[PBE] BaH₃O₅Sb (space group P-1): calculated E_g = 3.19 eV
[r2SCAN+rVV10] CsPt2Se3 (space group R-3m): calculated E_g = 1.19 eV
[HSE06] Ag₂Ba₂Cd₆Pt₉ (space group R-3m): calculated E_g = 0.00 eV
[r2SCAN] As₄Ta₅ (space group I4/m): calculated E_g = 0.00 eV
[r2SCANh] Fe₂O₃ (ferric oxide) (space group C2/m): calculated E_g = 2.63 eV; vs experiment: Fe2O3 (α): band gap = 2.2 eV (n-type)
[HSE06] FO₄PTh (space group P2₁/m): calculated E_g = 7.04 eV
[an optimally tuned hybrid with spin-orbit coupling] AuCs₂S₄Ta (space group C2): calculated E_g = 3.71 eV
[r2SCAN] AsCs₂O₅V (space group Pma2): calculated E_g = 1.92 eV
[r2SCAN] ThSi2 (space group P6/mmm): calculated E_g = 0.00 eV; vs experiment: band gap = 0 eV (β, a metal, no gap)
[r2SCAN] Ir₄ScZn₃ (space group Im-3m): calculated E_g = 0.00 eV
[HSE06] Ac₂CsCuS₄ (space group Cmcm): calculated E_g = 2.19 eV
[HSE06] TiFeSb (space group P4/nmm): calculated E_g = 0.00 eV
[HSEsol] Ba2HgWO6 (space group R-3): calculated E_g = 3.66 eV
[r2SCAN+U] FeF₃ (iron(III) fluoride) (space group Pnma): calculated E_g = 4.16 eV
[r2SCAN+rVV10] Li2UF8 (space group P-1), no spin: calculated E_g = 3.16 eV
[r2SCAN] Co₂Na₃NiO₆ (space group C2/m): calculated E_g = 0.44 eV
[HSE06] GeLi₂O₆Te (space group R3): calculated E_g = 5.30 eV; vs experiment: band gap = 4.65 eV (powder, diffuse reflectance)
[DD-r2SCANH with spin-orbit coupling] Cu₄S₄Ti (space group P-43m): calculated E_g = 2.32 eV
[r2SCAN] Co₃Lu₂Si₅ (space group C2/c): calculated E_g = 0.00 eV
[HSE06] NiPtS₂ (space group P4₂/m): calculated E_g = 1.02 eV
[HSE06] AgBr₂Cs (space group I-4m2): calculated E_g = 3.71 eV
[r2SCAN] AsOsZr (space group P-62m): calculated E_g = 0.00 eV; vs experiment: band gap = 0 eV (C22 (Fe2P type), a metal, no gap)
[r2SCAN+U] Fe₂(TeO₃)₃ (iron(III) tellurite) (space group P6₃/m): calculated E_g = 2.86 eV
[HSE06] Br₄Cl₂Li₃Sc (space group C2): calculated E_g = 4.59 eV